How well do first-principles methods describe SrCuAs (P63/mmc)?

Lattice constant c
- lab: 8.452 Å (X-ray diffraction)
- calculated, DFT-r2SCAN: 8.57 Å

Lattice constant a
- lab: 4.273 Å (X-ray diffraction)
- calculated, DFT-r2SCAN: 4.247 Å